Calculated properties

formula  symmetry  theory  formation energy [eV/atom]  experiment
LaH2S2Cl  P21/m  r2SCAN  -1.43  -
SnIn2GeSe2  R3m  r2SCAN+rVV10  -0.41  -
Ba3Pd2Bi2S  P63/mmc  PBEsol  -1.08  -
Mg2NaAs2H  P3m1  PBE  -0.44  -
Ba2LiNF2  Immm  r2SCAN  -2.26  -
sodium aluminum dioxide (NaAlO2)  Fd-3m  r2SCAN  -2.49  NaAlO2 (Pna21): formation enthalpy -273 kcal/mol (298 K)
bismuth thioiodide (BiSI)  C2/m  r2SCAN+D3  -0.48  BiSI (Pnma): formation enthalpy -116.3 kJ/mol (powder, 298 K, decomposition pressure measurements)
TlAu3Se2  P-3m1  r2SCAN+rVV10  -0.11  -
Ga2CsF7  P4/mmm  r2SCAN  -2.96  -
VTlO2F2  Ama2  r2SCAN  -2.47  -
ZnInO4B  C2/m  r2SCAN  -1.99  -
SnZr  F-43m  HSE06  0.60  -
CuYAs2  P4/nmm  r2SCAN+rVV10  -0.96  -
Ti2AcLiO6  R3  r2SCAN  -3.30  -
TaBiRa2O6  I4/m  r2SCAN  -2.71  -
AsTeI  Pc  r2SCAN+rVV10  -0.09  -
PtLa2  Pnma  r2SCAN  -0.90  -
NaCs2BAs2  Immm  r2SCAN+rVV10  -0.45  -
AlZnIr2  P4/mmm  PBEsol  -0.58  -
In4Ge5Se4Br2  R-3m  r2SCAN  -0.47  -
Mg5Ba  P6/mmm  r2SCAN  -0.07  -
BeLiB  P2_1/m  r2SCAN  -0.13  -
RuTcSc  Imma  r2SCAN  -0.35  -
Hf2S3  R3m  r2SCAN  -1.61  -
Ta2HfB2C  Cmmm  r2SCAN  -0.87  -
TaHgS2  P-6m2  vdW-DF-cx  -0.84  -
yttrium oxyorthogermanate (Y2GeO5)  C2/c  r2SCAN  -3.18  -
Al2ScLu  Fm-3m  r2SCAN  -0.44  -
MgPtGa  Pnma  r2SCAN  -0.78  -
FeWGe  F-43m  r2SCAN  0.04  -
KAg5Se  Cmcm  r2SCAN+rVV10  -0.28  -
Ga2Sr3As4  C2/c  r2SCAN  -1.06  -